First-principles data

Formula  Space group  System  Method  Remark  Result  experimental value
monoclinic In₂F₃  C2/m, monoclinic  -  r²SCAN  -  heat of formation -2.2 eV/atom  -
monoclinic Ti₇Zr₅O₂₄  Pc, monoclinic  -  r²SCANh  -  calculated E_g (direct) 4.53 eV; calculated E_g^SOC 4.53 eV; density 5.10 g/cc; signed distance to the hull of all other phases (positive above) 14 meV/atom  -
orthorhombic TaNaO₃  Pnma, orthorhombic  -  G₀W₀@r²SCAN  -  electron complexity factor (G0W0) 1.3; m_e* (G0W0, lightest direction) 0.39 m0; m_e* (G0W0, heaviest direction) 0.66 m0; assured Fermi surface complexity factor for electrons from G0W0 1.3; assured G0W0 electron DOS effective mass 0.61 m0  -
orthorhombic ordered Ga₀.₂Al₀.₈Sb  Imm2, orthorhombic  -  strained cells' levels (r²SCAN, without spin-orbit coupling)  -  deformation potential Ξ of the conduction band 3.1 eV  -
hexagonal NiSm₂P₂  P6₃/mmc, hexagonal  -  r²SCAN  -  ρ(300 K) 39 μΩ-cm  -
trigonal VHfBr₆  P-31m, trigonal  -  r²SCAN+U  -  density 4.49 g/cc; signed distance to the hull of all other phases (positive above) 9 meV/atom  -
inverse spinel Fe₂NiO₄  Imma, orthorhombic  -  mBJ  -  calculated offset of the smallest direct gap above E_g from the modified Becke–Johnson (mBJ) potential 0.34 eV  -
tetragonal Be₃ZnTe₄  I-42m, tetragonal  temperature: 300  r²SCAN+rVV10  -  κ_L along the highest-κ direction at 300 K (r2SCAN, BTE) 23.76 W/(m·K); r2SCAN-BTE orientationally averaged lattice thermal conductivity at 300 K in the isotopically pure limit 25.71 W/(m·K); four-phonon contribution to the total scattering rate of heat-carrying phonons at 300 K (BTE, r2SCAN) 7.5 %; mean free path above which phonons carry half of the heat at 300 K (Boltzmann transport, r²SCAN) 162.3 nm; r2SCAN-BTE κ_l ∥ a at 300 K 23.76 W/(m·K); lattice contribution to the thermal conductivity along b at 300 K (Boltzmann transport, r2SCAN meta-GGA) 23.76 W/(m·K)  -
orthorhombic PbCsBr₃  Pnma, orthorhombic  -  a photodiode's simulation (drift-diffusion, with HSE06's gap and AMSET on r²SCAN's bands)  for evenly absorbed light, since the calculation absorbs none  photodiode cut-off frequency 0.10 GHz; photocurrent density at saturation 21.9 A/cm²  -
rhombohedral IrNd₆O₁₂  R-3, rhombohedral  -  r²SCAN  4f moments left out; the magnetic order is undecided  max. atomic moment 1.24 μ_B; magnetization 0.12 T; min(E_non-FM) − E_FM -1 meV per magnetic atom  -
scheelite WSrO₄  -  -  DD-r²SCANH with spin-orbit coupling  -  calculated band gap E_g 7.5 eV  -
Ti4CN3  R-3m  -  r²SCAN+rVV10  -  shear modulus 210 GPa; Young's modulus E 508 GPa  -
chalcopyrite MgGeAs₂  -  -  HSE06  -  calculated E_g (direct) 1.51 eV; calculated E_g^SOC 1.45 eV  -
YSF  P63/mmc  -  HSE06  -  calculated E_g (direct) 4.36 eV; calculated E_g^SOC 3.53 eV  -
Zr2TiN  Immm  -  linear response in r²SCAN  -  λ_e-ph 0.36  -
1T-ZrSe2  P-3m1  -  HSE06  -  calculated E_g (direct) 1.86 eV  smallest direct gap 1.61 eV
hexagonal ordered Cs₀.₅Na₀.₅O  P6₃/mmc, hexagonal  -  r²SCANh  -  net spin moment 0.0 μ_B/atom  -
monoclinic Zn₂Hg₂TeS₃  C2, monoclinic  -  r²SCAN+rVV10  -  compression modulus 63 GPa  -
trigonal Ti₂Sc₃N₄  P-3m1, trigonal  -  r²SCAN  -  transparency bandwidth above the lowest plasmon energy 0.00 eV; width of the energy window where the principal components of Re ε differ in sign 0.00 eV; C* (CIE L*C*h) 22; lightness L* 77; a* (CIE 1976 L*a*b*) 3; b* color value (+ yellow, − blue) 22  -
tetragonal SnAl₂Te  I-42d, tetragonal  temperature: 300, mass of: Al, mass: 69.7  Boltzmann equation in r²SCAN, with Al's mass set to 69.7  -  orientation-averaged phonon thermal conductivity at 300 K from the Boltzmann transport equation using r²SCAN and a modified mass for one element 11.93 W/(m·K); largest eigenvalue of κ_lat (r2SCAN, phonon BTE, T = 300 K, one element's mass altered) 12.36 W/(m·K); lowest directional κ_L at 300 K (r2SCAN, phonon BTE, mass of one element altered) 11.06 W/(m·K); r2SCAN-BTE phonon thermal conductivity anisotropy factor (highest/lowest direction) at 300 K after changing the atomic mass of one element 1.12; isotopically pure average lattice thermal conductivity at 300 K (r2SCAN, BTE, one element's mass changed) 12.15 W/(m·K); r²SCAN BTE mode-averaged phonon linewidth normalized by frequency at 300 K with mass substitution on one element 0.79 %  -
tetragonal HfGeO₄  I4₁/amd, tetragonal  -  r²SCAN  -  shear modulus 95.5 GPa; Young's modulus E 251 GPa  -
orthorhombic CoTb₆Te₂  Pmc2₁, orthorhombic  -  r²SCAN+rVV10  4f moments left out  max. atomic moment 0.79 μ_B; magnetization 0.00 T; magnitude of the spin polarization at the Fermi level 0.00 %; min(E_non-FM) − E_FM -8 meV per magnetic atom  -
hexagonal Ru₆HfP₄  P-6m2, hexagonal  (11-21) face  r²SCAN  -  specific surface energy 2.1 J/m^2  -
LiIn  Fd-3m  -  r²SCAN, with independent particles  -  film extinction coefficient at 193 nm 1.79; film refractive index at 193 nm 0.29; film thickness required to reach an optical density of 3 at 193 nm 68 nm  -
columbite Nb₂NiO₆  -  (011) face  r²SCAN+U  perhaps lowered by a distortion  specific surface energy 1.1 J/m^2  -
Cu2ZnSiTeSe3  P1  (100) surface  r²SCAN  -  specific surface energy 0.4 J/m^2  -
tetragonal Al₂SbSe₄  P4/nnc, tetragonal  -  strained cells' stresses (r²SCAN+rVV10)  -  longitudinal modulus used as AMSET input 57 GPa  -
orthorhombic Sn₂MgO₃  Cmcm, orthorhombic  -  r²SCAN+rVV10  -  density 5.38 g/cc; signed distance to the hull of all other phases (positive above) 126 meV/atom; cohesive energy per atom 4.74 eV/atom  -
tetragonal Hf₂Ba₃O₇  I4/mmm, tetragonal  -  G0W0 with spin-orbit coupling  -  calculated band gap E_g 5.7 eV  -
rhombohedral ordered TbSe₀.₅S₀.₅  R3m, rhombohedral  (01-18) face  r²SCAN  -  specific surface energy 1.0 J/m^2  -
Sc3IrB7  Cmcm  -  r²SCAN  -  compression modulus 208 GPa  -
Pd2Si  I4/mmm  -  r²SCAN  -  net spin moment 0.0 μ_B/atom  -